Crystal, Symmetry, Case, Functional, Remark, Cell volume per atom [A^3/atom], experiment
HfSnSi2O8, P3, at 4 GPa, DFT-PBEsol, -, 18.0, -
LaLuO3 (lanthanum lutetium oxide), P3m1, biaxially strained by +2% in the (0001) plane, WC, -, 14.6, -
TiBiFe2O6 (titanium bismuth iron oxide), R3, -, DFT-PBEsol, -, 11.3, -
1T-HfS2, -, -, vdW-DF2, -, 24.4, -
Sn2GeSiO8, C2, -3% uniaxial strain along [100], MACE-MPA-0 (machine-learned potential), -, 17.8, -
AgSn2AsBr2, P-6m2, -, SevenNet-l3i5 (machine-learned potential), -, 28.7, -
MgZnO2, P-4m2, at 8 GPa, rigid-ion Morse (force field), -, 11.3, -
ordered Sc0.5Al0.5N, P3m1, -, DFT-PBE, -, 12.6, -
Re2S3Se, P3m1, -, optB88-vdW, -, 18.7, -
ordered AlP0.2As0.8, R3m, -, GFN1-xTB (tight binding), -, 21.6, -
Cu3VO4 (copper vanadium oxide), I-42m, P = 2 GPa, DFT-PBE, -, 11.7, -
TaSbO5, P1, "P1 ordered phase, 33% dissimilar pairs", SevenNet-l3i5 (machine-learned potential), -, 14.1, -
GeZnO2, P4/nmm, -, MACE-MPA-0 (machine-learned potential), -, 14.8, -
wurtzite InSb, P63mc, -0.5% biaxial strain in the (0001) plane, DFT-PBEsol, -, 34.4, unstrained InSb (F-43m): volume = 34.12 Å³/atom (diffraction)
Na3AlF6 (sodium aluminum fluoride), Fm-3m, -, DFT-PBEsol, -, 12.5, Na3AlF6 (P21/c): volume = 11.74 Å³/atom (diffraction)
Al-Cu compound Al2Cu, C2/m, biaxially strained by +1% in the (001) plane, DFT-r2SCAN, -, 14.3, unstrained Al2Cu (I4/mcm): volume = 14.96 Å³/atom (diffraction)
HfMoC2, R-3m, -, DFT-PBE, -, 11.4, -
SnSi2O6, C2, uniaxial strain ε = -1% along [100], rigid-ion Morse (force field), doubtful: it relaxed to a cell whose proportions differ from the given one's by over 8%, 14.7, -
B1 LaN, -, -, r²SCAN+D3(BJ), -, 18.4, volume = 18.50 Å³/atom (diffraction)
Sc3SbSe3Te3, Pm, -, r²SCAN+rVV10, -, 28.0, -
ordered Sn1.5Ge0.5SiN4, Pm, biaxially strained by +0.5% in the (100) plane, DFT-PBE, -, 14.1, -
NaMo6Se8 (sodium molybdenum selenide), R-3, P = 8 GPa, DFT-PBEsol, -, 18.2, "NaMo6Se8 (R-3) at ambient pressure: volume = 20.66 Å³/atom (300 K, diffraction)"
cubic K2SnBr6, -, -, PET-OMAD-S (machine-learned potential), -, 32.4, -
galena (PbS), Fm-3m, -, DFT-PBEsol, -, 25.7, "volume = 25.98 Å³/atom (200 K, diffraction)"